| formula | symmetry | system | observed | functional | remark | electron affinity [eV] |
|---|---|---|---|---|---|---|
| SnGe | Imm2 | (010) surface, 6.6 Å film, hydrogen-capped | - | GGA-PBE | - | 3.8 |
| GeAsSe | Pnna, no. 52 | two-dimensional (2D) nanosheet, 2 layers | - | revPBE+D3(BJ) | - | 3.7 |
| GaAs | - | (110)-oriented film, about 8 Å thick, with N for the outermost As | - | LDA | - | 5.2 |
| SiGe | P3m1, no. 156 | (112̄0) surface plane, 3.9 Å film, hydrogen-capped | - | HSE06@PBE | - | 2.6 |
| InGaSSe | R3m, no. 160 | two-dimensional (2D) nanosheet, 2 layers | - | r²SCAN+D3(BJ) | doubtful | 4.8 |
| FeS2 | - | (001) film, about 8 Å thick, with Te for the outermost S | - | r²SCAN | - | 4.2 |
| NaBiO₂ | C2/c, no. 15 | (001) surface plane, 9.6 Å film | - | revPBE | - | 2.4 |
| MgSiN2 | R-3m | (11-20) surface, 7.1 Å film | - | r²SCAN+rVV10 | - | 2.6 |
| Ga₃Al₂As₄Sb | Imm2, no. 44 | (010) surface plane, 8.3 Å film | - | GGA-PBE | - | 4.0 |
| CuGaOS | P3m1, no. 156 | (112̄0) surface plane, 3.5 Å film | - | GGA-PBEsol | - | 4.0 |
| Sc₂Ge₂S₅ | P3̄m1, no. 164 | two-dimensional (2D) nanosheet, 2 layers | - | rev-vdW-DF2 | - | 5.2 |
| Li₂PdO₂ | Immm, no. 71 | (010) surface plane, 5.7 Å film | - | GGA-PBEsol | - | 3.3 |
| In₃PAsSb | Imm2, no. 44 | (010) surface plane, 4.4 Å film | - | PW91 | - | 3.8 |
| 3R-GaSe | - | two-dimensional (2D) nanosheet, 3 layers | GaSe (phase not stated): electron affinity 3.35 eV | LDA | - | 4.5 |
| GeSiO₄ | Pc, no. 7 | (010) surface plane, 7.1 Å film | - | HSE06@PBE | - | 4.4 |
| RbGeCl₃ | P2₁/m, no. 11 | (100) surface plane, 16.4 Å film | - | HSE06@PBE | - | 1.8 |
| tetrarooseveltite (BiAsO₄) | - | (001) surface plane, 5.8 Å film | - | BLYP | - | 4.4 |
| ZrO₂ | Pca2₁, no. 29 | (100) surface plane, 5.3 Å film | ZrO2 (phase not stated): electron affinity 2.5 eV | LDA | - | 4.1 |
| zinc blende HgTe | - | (110) surface plane, 11.5 Å film | HgTe (F-43m): electron affinity 5.5 eV | MS2 | - | 4.5 |
| 4H-SnS₂ | - | two-dimensional (2D) nanosheet, 3 layers | SnS2 (P-3m1): electron affinity 4.24 eV | LDA | - | 5.7 |
| alpha-quartz SiO₂ | P3₂21, no. 154 | (0001) surface plane, 7.3 Å film | SiO2 (amorphous): electron affinity 0.9 eV (300 K, approximate) | GGA-PBEsol | - | 4.9 |
| InGaSb2 | P3m1 | (11-20) surface, 6.7 Å film | - | GGA-PBE | - | 4.2 |
| cubic ZnS | - | (110) surface plane, 7.6 Å film | electron affinity 3.8 eV ((110) face, photoemission ionisation energy minus band gap) | GGA-PBEsol | - | 3.6 |
| GaAlN₂ | P3m1, no. 156 | (112̄0) surface plane, 6.3 Å film | - | LDA | - | 3.9 |
| antifluorite Li2S | Fm-3m | (110) surface, 4.0 Å film | - | HSE | - | 1.6 |
| matlockite-type BaFCl | P4/nmm, no. 129 | (100) surface plane, 4.4 Å film | - | GGA-PBE | - | 1.8 |
| beta-Si₃N₄ | - | (0001) surface plane, 7.3 Å film | Si3N4 (amorphous): electron affinity 2.1 eV | SCAN | - | 3.7 |
| MgZr2O5 | Cmcm | (001) surface, 15.6 Å film | - | PW91 | - | 1.6 |
| NbVO5 | Cm | (010) surface, 7.4 Å film | - | HSE | - | 4.7 |
| Sb2SSeTe | P21/m | (010) surface, 8.1 Å film | - | r²SCAN | - | 3.7 |
| SnSe2 | I-42d | (110) surface, 17.8 Å film | SnSe2 (P-3m1): electron affinity 5.18 eV (n-type) | GGA-PBE | - | 5.0 |
| Sr2SeS | P4/mmm | (110) surface, 15.5 Å film | - | r²SCAN | - | 2.0 |